First-principles data

| formula | space group | system | functional | remark | calculated band-gap energy [eV] | experimental value |
|---|---|---|---|---|---|---|
| ζ-Mn<sub>2</sub>N | Pbcn, No. 60 | +2.4% strain along [001], no Poisson relaxation | PW91 | - | 0.00 | - |
| SrZnSi<sub>2</sub>O<sub>6</sub> | C2/c, No. 15 | constrained to the CaZnSi<sub>2</sub>O<sub>6</sub> lattice | HSE06@PBE | - | 6.43 | - |
| Hf<sub>2</sub>TiS<sub>6</sub> | - | nanosheet | hybrid DFT (HSE06) | - | 1.39 | - |
| CaBeO<sub>4</sub> | P2<sub>1</sub>/c, No. 14 | - | HSE06@PBE | - | 4.44 | - |
| Zn2HgBeTe4 | C2, monoclinic | +1.6% equibiaxial strain in (001) | HSE06@PBE | - | 1.63 | - |
| AlB<sub>7</sub>As<sub>8</sub> | Imm2, No. 44 | - | PBE+D3(BJ) | - | 0.46 | - |
| BaSe | P6<sub>3</sub>/mmc, No. 194 | 0.5 GPa, relaxed from P63/mmc | DFT-PBE | - | 1.73 | BaSe (NaCl type, Fm-3m) at ambient pressure: band gap = 3.42 eV (single crystal, 2 K, indirect, X conduction band to Γ valence band) |
| La4BiSb3 | Pm-3m | - | DFT (r2SCAN) | - | 0.00 | - |
| TaIrCo<sub>2</sub> | P4/mmm, No. 123 | +2.25% [110]/[001] shear strain | DFT-PBE | - | 0.00 | - |
| ordered Ge<sub>0.5</sub>Sn<sub>0.5</sub>S<sub>1.5</sub>Se<sub>0.5</sub> | P3m1, No. 156 | - | rVV10 | doubtful: the gap is so narrow that the bands may be crossed or inverted | 0.08 | - |
| ordered In<sub>0.75</sub>Ga<sub>0.25</sub>Se<sub>0.75</sub>S<sub>0.25</sub> | P3m1, No. 156 | under biaxial strain of +3% in the (0001) plane | HSEsol | doubtful: the step to a band edge, which was taken from another method's bands, may not hold here | 0.30 | - |
| GeSiO4 | P21/c | +2.4% biaxial strain in the (010) plane, other dimensions held | DFT-PBE | - | 2.03 | - |
| RhCo<sub>4</sub>Ag | P-6, No. 174 | (10-10) in-plane biaxial strain of +4.5%, no out-of-plane cell relaxation | DFT-PBE | - | 0.00 | - |
| CuAu-ordered GaP<sub>0.5</sub>As<sub>0.5</sub> | P-4m2, No. 115 | under biaxial strain of -3% in the (001) plane | HSE06@PBE | - | 1.52 | unstrained GaP0.5As0.5 (alloy, F-43m): band gap = 2.0 eV (300 K) |
| ordered Mg<sub>0.5</sub>Zn<sub>0.5</sub>O | P3m1, No. 156 | P3m1 configuration, 33% heteroatomic pairs | PBEsol+D3(BJ) | - | 1.51 | Mg0.5Zn0.5O (alloy): band gap = 4.5 eV (film) |
| W<sub>5</sub>Co | Cmmm, No. 65 | at 7.5 GPa | DFT-PBE | - | 0.00 | - |
| rutile NbO<sub>2</sub> | P4<sub>2</sub>/mnm, No. 136 | at 3 GPa | r²SCAN+rVV10 | - | 0.00 | NbO2 (I41/a) at ambient pressure: band gap = 0.88 eV |
| Au<sub>2</sub>SO<sub>4</sub> | Fddd, No. 70 | - | hybrid DFT (HSE06) | - | 2.26 | - |
| ordered ZnS<sub>0.5</sub>Se<sub>0.5</sub> | P3m1, No. 156 | - | HSE06@PBE | - | 2.57 | - |
| Cd10SSe9 | Cm | +3% shear strain between [010] and [100] | optB88-vdW | - | 0.49 | - |
| ordered W<sub>0.75</sub>Mo<sub>0.25</sub>SeTe | Pm, No. 6 | uniaxially strained by +2.4% along [100] | rev-vdW-DF2 | - | 0.75 | - |
| VO<sub>2</sub> | Fm-3m, No. 225 | - | vdW-DF-cx+U | - | 0.00 | VO2 (monoclinic M1, P21/c): band gap = 0.7 eV (approximate, insulating phase below 68 C) |
| InGa<sub>4</sub>AlN<sub>6</sub> | P3m1, No. 156 | - | DFT (LDA) | - | 0.95 | - |
| TiPd<sub>4</sub>AlI<sub>2</sub> | Imm2, No. 44 | (001) in-plane biaxial strain of +2.4%, no out-of-plane cell relaxation | PBE+D3(BJ) | - | 0.00 | - |
| GeSSe | - | sheet, +2% biaxial strain in its plane | DFT (r2SCAN) | - | 0.54 | - |
| ordered CdS<sub>0.6</sub>Se<sub>0.4</sub> | R3m, No. 160 | under biaxial strain of +2% in the (0001) plane | PBE0 | - | 2.30 | - |
| GaAlNP | R3m | - | hybrid DFT (HSE06) | - | 0.00 | - |
| ordered MgGe<sub>0.5</sub>Si<sub>0.5</sub>O<sub>3</sub> | R3, No. 146 | - | mBJ | - | 6.80 | - |
| InAs | Pmmn, No. 59 | constrained to the InSb lattice | DFT-PBE | - | 0.00 | unstrained InAs (phase not stated): band gap = 0.36 eV (300 K, thermal band gap) |
| Ca<sub>2</sub>MgNiO<sub>6</sub> | P4/mmm, No. 123 | - | DFT-PBEsol | - | 0.00 | - |
| calcite LuBO3 | R-3c | - | DFT (r2SCAN) | - | 5.77 | - |
| HfGe<sub>2</sub>SiO<sub>8</sub> | Pm, No. 6 | under biaxial strain of -0.8% in the (001) plane | r²SCAN+rVV10 | - | 2.53 | - |